Calculated properties

[r²SCAN] perovskite SrIrO3 (space group Pnma), (001) surface, 5.5 Å film: work function φ = 4.38 eV; vs observed: SrIrO3 (orthorhombic perovskite, Pnma): work function = 5.3 eV (film, XPS secondary electron cut-off)
[HSE] Y₅CuTe₄(110) (space group I4/m, No. 87), 20.1 Å film: work function φ = 3.44 eV
[PBEsol+D3(BJ)] BaSrGe₂(010) (space group Pmc2₁, No. 26), 18.8 Å film: work function φ = 2.52 eV
[LDA] CaHgSn(101̄0) (space group P6₃mc, No. 186), 4.2 Å film: work function φ = 3.86 eV
[GGA-PBEsol] Zr₂PdAl₂(100) (space group P4/mbm, No. 127), 16.2 Å film: work function φ = 3.58 eV
[GGA-PBEsol] Rh₂CoSe₆, (100) slab, about 9 Å thick (on the ordered crystal's own axes), with S for the outermost Se: work function φ = 5.20 eV
[HSE] NbGeTe₄, neutral vacancy on the Te sublattice (VTe) (next to 2 Nb and 3 Te) in a sheet, 36-atom cell (remark: doubtful: the cells may differ in a second way, such as a distortion that only some of them made, so their differences needn't come from the stated change): work function φ = 4.15 eV
[HSE] Ti₂MnTe₆ (space group C2/m, No. 12), freestanding sheet, 1 layer: work function φ = 4.92 eV
[LDA] Ag₃In(0001) (space group P6₃/mmc, No. 194), 9.5 Å film: work function φ = 4.76 eV
[r²SCAN] SrAu₂Ge₂(110) (space group P4/nmm, No. 129), 4.4 Å film: work function φ = 3.32 eV
[HSE] CoNiZnGe(110) (space group F4̄3m, No. 216), 8.1 Å film: work function φ = 4.72 eV
[r²SCAN] LaPdZnGa2 (space group I-4m2), (100) surface, 6.5 Å film: work function φ = 3.66 eV
[HSE] VMo₃, (010) slab, about 9 Å thick ({110} on the underlying cubic axes), with Ta for the outermost V: work function φ = 4.77 eV
[LDA] TiNiCuAl(110) (space group F4̄3m, No. 216), 10.4 Å film: work function φ = 4.50 eV
[LDA] SbSe₂, substitutional Sn on the Sb site (SnSb) in a sheet, 1 in 12: work function φ = 5.58 eV
[r²SCAN] Ti₂Co₇, (001) slab, about 12 Å thick, with Ni for the outermost Co (remark: doubtful): work function φ = 4.65 eV